DFT results

orthorhombic Sr2Sn (space group Pnma, no. 62) by r²SCAN → calculated energy band gap 0.52 eV
CoSi3P3 (space group P21) by GW (G0W0 from r²SCAN) → calculated energy band gap 1.68 eV [experiment: band gap 1.46 eV (powder, diffuse reflectance)]
monoclinic Ti2FeGe2 (space group C2/m, no. 12) by r²SCAN → calculated energy band gap 0.00 eV
tetragonal La2NiIr4Sn3 (space group P-4m2, no. 115) by r²SCAN → calculated energy band gap 0.00 eV
tetragonal Rb2PoAt6 (space group I4/m, no. 87) by r²SCAN+rVV10 → calculated energy band gap 1.52 eV
tetragonal RbK3(O2)4 (space group I4/mmm, no. 139) by HSE → calculated energy band gap 2.14 eV
monoclinic K4As2O5 (space group Cm, no. 8) by HSE → calculated energy band gap 4.66 eV
InGa3Te4 (space group P63mc) by r²SCAN+rVV10 → calculated energy band gap 0.54 eV
monoclinic Ce2OCl3 (space group C2/m, no. 12) by HSE → calculated energy band gap 1.66 eV
tetragonal Pd8In2Se (space group P4/mmm, no. 123) by HSE → calculated energy band gap 0.00 eV
tetragonal Ba5BiSbO2 (space group P4/mmm, no. 123) by HSE → calculated energy band gap 0.82 eV
monoclinic Y2CrO6 (space group C2/c, no. 15) by HSE → calculated energy band gap 3.14 eV
Pa4NpO10 (space group R-3m) by HSE → calculated energy band gap 0.39 eV
tetragonal Ba4SrO5 (space group I4/m, no. 87) by HSE → calculated energy band gap 3.49 eV
BiCrNbO6 (space group Cmm2) by HSE → calculated energy band gap 0.94 eV
cubic Ra6NpO8 (space group Fm-3m, no. 225) by HSE → calculated energy band gap 0.51 eV